{"formula": "L10 NiCu", "sg": "P4/mmm", "case": "-1.6% biaxial strain in the (001) plane", "xc": "DFT-r2SCAN", "V/N [Å³ per atom]": 10.7}
{"formula": "Ge2 Hf1 Si2 Ti3", "sg": "Pm", "case": "pressurized to 1.5 GPa", "xc": "DFT (LDA)", "V/N [Å³ per atom]": 15.2}
{"formula": "Al1 Ga1 In2 O6", "sg": "P-6m2", "case": "+1% isotropic strain within the (0001) plane", "xc": "MACE-MPA-0 (machine-learned potential)", "V/N [Å³ per atom]": 11.8}
{"formula": "high cristobalite (SiO2)", "case": "+2.4% [001] uniaxial strain, lateral dimensions fixed", "xc": "DFT (LDA)", "calculated Eg (direct) [eV]": 5.126, "measured": "unstrained SiO2 (P42/mnm): optical gap 8.75 eV (single crystal, 290 K, optical absorption threshold)"}
{"formula": "Cu1 Hg1 S1 Te1", "sg": "R3m", "xc": "PET-OMat-S (machine-learned potential)", "remark": "without LO-TO splitting", "ω_max(Γ) [cm^-1]": 309}
{"formula": "tetragonal ZrOS", "sg": "P4/nmm", "case": "-0.75% isotropic strain within the (001) plane", "xc": "GW (G0W0@PBE)", "calculated Eg (direct) [eV]": 1.575}
{"formula": "B6 Lu1 Mg2", "sg": "Cmmm", "xc": "DFT-PBE", "near-Fermi-level density of states (DOS, window half-width ≈ 0.2 eV) [states/eV per atom]": 0.187}
{"formula": "WReS4", "sg": "Cm", "case": "+3% biaxial strain in the (100) plane, other dimensions held", "xc": "r2SCAN+D3(BJ)", "strain energy [meV per atom]": 16.68, "average in-plane stress (σxx + σyy)/2 (tensile > 0) [GPa]": 4.710}
{"formula": "1T-PtSe2", "sg": "P-3m1", "case": "uniaxial strain ∥ [1-100]: +2.4%", "xc": "r2SCAN+D3(BJ)-ATM", "remark": "doubtful: it relaxed to a cell whose proportions differ from the given one's by over 8%", "V/N [Å³ per atom]": 21.3, "measured": "unstrained PtSe2 (P-3m1): volume 20.18 Å³/atom (diffraction)"}
{"formula": "K2NiF4-type Sr2VO4", "case": "+0.75% isotropic strain within the (110) plane", "xc": "optB86b-vdW", "calculated bandgap [eV]": 0.00, "measured": "Sr2VO4 (I4/mmm): band gap 0.2 eV (film, optical conductivity)"}
{"formula": "rhombohedral BaTiO3", "case": "+3% [0001] uniaxial strain, lateral dimensions fixed", "xc": "DFT-PBEsol", "calculated bandgap [eV]": 2.49, "measured": "unstrained BaTiO3 (P4mm): band gap 3.25 eV"}
{"formula": "B2 Ir5 Ni1 Sc2", "sg": "P4/mbm", "xc": "DFT-PBE", "magnetic moment per atom [μB per atom]": 0.08}
{"formula": "Cu1 Ga1 O4 Si1", "sg": "I2_12_12_1", "case": "pressurized to 3 GPa", "xc": "DFT-r2SCAN", "electron band mass [mₑ]": 0.50}
{"formula": "N5 Sc3 Y2", "sg": "I4/mmm", "xc": "PET-MAD-S 1.6 (machine-learned potential)", "elastic tensor component C44 [GPa]": 140.7, "Voigt-Reuss-Hill Poisson ratio ν_VRH": 0.169, "longitudinal wave velocity of the polycrystalline aggregate [km s⁻¹]": 8.378, "vt (polycrystal) [km s⁻¹]": 5.287, "Debye temperature ΘD from the average sound velocity [K]": 740.7}
{"formula": "TiCoNi2Al2", "sg": "Amm2", "case": "+1.6% uniaxial strain along [010], other dimensions held", "xc": "DFT-PBEsol", "near-Fermi-level density of states (DOS, window half-width ≈ 0.2 eV) [states/eV per atom]": 0.659, "strain energy [meV per atom]": 2.822, "longitudinal stress in uniaxial tension (+) or compression (−) [GPa]": 4.772}
{"formula": "O4 Ta1 Ti1", "sg": "P-42_1m", "case": "(001) in-plane biaxial strain of -2.25%, no out-of-plane cell relaxation", "xc": "DFT (LDA)", "near-Fermi-level density of states (DOS, window half-width ≈ 0.4 eV) [states/eV per atom]": 0.537, "spin polarization near the Fermi level [%]": 36.94, "largest on-site spin moment [μ_B]": 0.592}
{"formula": "BaSiO3", "sg": "Amm2", "case": "+2% biaxial strain in the (001) plane, other dimensions held", "xc": "PBE0@PBE", "calculated bandgap [eV]": 5.31}
{"formula": "Ge4 N4 O1 S1", "sg": "Cm", "case": "uniaxial strain ∥ [010]: +2%", "xc": "PBE+D2", "remark": "doubtful", "directionally averaged hole effective mass (harmonic mean) [mₑ]": 2.116}
{"formula": "YGaN2", "sg": "R-3m", "xc": "DFT-PBEsol", "bulk modulus [GPa]": 186}
{"formula": "Mg2ZnCdO4", "sg": "P-4m2", "case": "+2% uniaxial strain along [110]", "xc": "DFT-PBEsol", "length of lattice vector a [angstrom]": 3.342, "unit-cell edge length c [angstrom]": 9.229, "mass density [g cm⁻³]": 4.679, "mean nearest-neighbor separation [angstrom]": 2.007, "shortest O–neighbor distance in the first coordination shell [angstrom]": 1.979, "longest O bond length in the first coordination shell [angstrom]": 2.190}
{"formula": "Ti3MoSi4", "sg": "Pm", "xc": "SCAN", "remark": "doubtful: it includes the strain energy of another functional's geometry", "ΔEf [eV per atom]": -0.63}
{"formula": "Fe1 Se1 Te1", "sg": "Pmn2_1", "xc": "DFT-r2SCAN", "calculated Eg (direct) [eV]": 1.069}
{"formula": "As2 Ga1 Sb1", "sg": "P-4m2", "xc": "DFT (LDA)", "near-Fermi-level density of states (DOS, window half-width ≈ 0.2 eV) [states/eV per atom]": 0.489, "average vF [10⁵ m/s]": 5.433}
{"formula": "TiCoNi2Si4", "sg": "Pm", "xc": "WC", "ΔEf [eV per atom]": -0.45}
{"formula": "S1 Si1 Zr1", "sg": "P4/nmm", "xc": "PBE+D3(BJ)", "remark": "doubtful", "VRH shear modulus G [GPa]": 97.98, "E_VRH [GPa]": 238.2, "elastic tensor component C11 [GPa]": 273.4, "elastic tensor component C12 [GPa]": 82.02, "elastic tensor component C13 [GPa]": 79.48, "elastic tensor component C33 [GPa]": 231.2}
{"formula": "Co1 Nb1 Si1", "sg": "P-62m", "case": "applied [0001]–[1-100] shear of +2.25%", "xc": "PET-OMat-S (machine-learned potential)", "strain energy [meV per atom]": 2.820, "τ_shear [GPa]": 2.972}
{"formula": "C2 Hf2 N1 Nb1", "sg": "P3m1", "xc": "PET-MAD-S 1.6 (machine-learned potential)", "ΔEf [eV per atom]": -1.24}
{"formula": "Zn4SnSiO8", "sg": "I-4", "xc": "DFT-r2SCAN", "mass density [g cm⁻³]": 5.133, "mean nearest-neighbor separation [angstrom]": 1.836, "length of lattice vector a [angstrom]": 7.158, "unit-cell edge length c [angstrom]": 6.773, "average Sn-site bond length (4 nearest neighbors) [angstrom]": 1.942}
{"formula": "ZrTiSiGe", "sg": "Pmm2", "xc": "DFT-PBE", "ΔEf [eV per atom]": -0.50}
{"formula": "NiAs-type TiAs", "case": "+1.6% isotropic strain within the (0001) plane", "xc": "DFT-r2SCAN", "V/N [Å³ per atom]": 18.0}
{"formula": "body-centered cubic Pt", "xc": "DFT-PBEsol", "remark": "doubtful: it includes the strain energy of another functional's geometry", "total energy with respect to the face-centered cubic phase [meV per atom]": 122.8}
{"formula": "Te2Ta2S9", "sg": "Fdd2", "xc": "DFT-PBE", "directionally averaged hole effective mass (harmonic mean) [mₑ]": 1.052}